Calculated properties

At the PW91 level, orthorhombic Si₂GeO₆ (space group C222, #21) ((001)-plane biaxial strain: -0.8%) shows a calculated Eg (direct) of 4.746 eV.
According to PET-MAD-S 1.6 (machine-learned potential), R8 germanium has an average volume per atom of 20.9 A^3/atom. As measured, Ge (Fd-3m) has a volume of 22.63 Å³/atom (298 K, diffraction).
At the DFT (PBEsol) level, trigonal ScGe₂SbTe₅ (space group P3m1, #156) (remark: doubtful: it includes the strain energy of another functional's geometry) shows a formation enthalpy of -0.42 eV per atom.
At the AM05 level, tetragonal HfVCd (space group I4mm, #107) (remark: doubtful: it includes the strain energy of another functional's geometry) shows a formation enthalpy of 0.17 eV per atom.
According to DFT-LDA, IrAgGa6 (space group P-6m2) (at 4 GPa) has a DOS within ~0.2 eV of EF of 0.384 states/eV per atom.
At the WC level, CsAlS2 (space group Fd-3m) shows a formation enthalpy of -1.09 eV per atom.
According to DFT (PBE), β-copper(I) chloride (uniaxially strained by +2% along [1-100]) has a lattice parameter a of 3.878 angstrom, a lattice constant c of 6.311 angstrom, a mass density of 4.063 g cm⁻³, a nearest-neighbor distance averaged over all atoms of 2.348 angstrom, a smallest first-neighbour distance of copper of 2.348 angstrom and a longest center-to-vertex distance in the Cu coordination polyhedron of 2.368 angstrom. In experiments on unstrained CuCl (P63mc), a = 3.91, c = 6.42 Å (high-temperature form, above 412 C). In experiments on unstrained CuCl (sphalerite, F-43m), the density is 4.139 g/cm³ (298 K, X-ray density).
At the PET-OMat-S (machine-learned potential) level, orthorhombic ZrHfN₂ (space group Pmmn, #59) (uniaxially strained by -1.5% along [010]) shows an average volume per atom of 11.8 A^3/atom.
At the SevenNet-0 (machine-learned potential) level, rhombohedral Zn₂InAl₃O₈ (space group R-3m, #166) shows an average volume per atom of 10.6 A^3/atom.
According to PW91, orthorhombic scandium tantalate (space group Cmc2₁, #36) has a calculated E_gap of 3.41 eV.
According to DFT (PBE), L12 La₃In ((110)-plane biaxial strain: -2%) has a lowest zone-center optical phonon frequency (negative if imaginary) of 36.85 cm⁻¹.
At the MACE-MPA-0 (machine-learned potential) level, cubic LaTiO3 (space group Pm-3m) (at 4 GPa) shows an average volume per atom of 12.2 A^3/atom. In the lab, LaTiO3 (Pm-3m) at ambient pressure shows a volume of 12.05 Å³/atom (diffraction).
At the DFT (PBE) level, a sheet of BiAs3Se2Te4 (on the lattice of BiSb3Se2Te4) (remark: without LO-TO splitting) shows a maximum zone-center phonon frequency (no LO-TO splitting) of 195 cm⁻¹.
According to DFT (PBE), tetragonal CoIrSi₄ (space group P4/mmm, #123) has a DOS within ~0.2 eV of EF of 0.352 states/eV per atom.
According to SevenNet-l3i5 (machine-learned potential), tetragonal Re₄Ag (space group I4/mmm, #139) has an average volume per atom of 15.7 A^3/atom.
According to PW91, a sheet of GeSSe (+2% biaxial strain in its plane) has a lowest zone-center optical phonon frequency (negative if imaginary) of 124.7 cm⁻¹.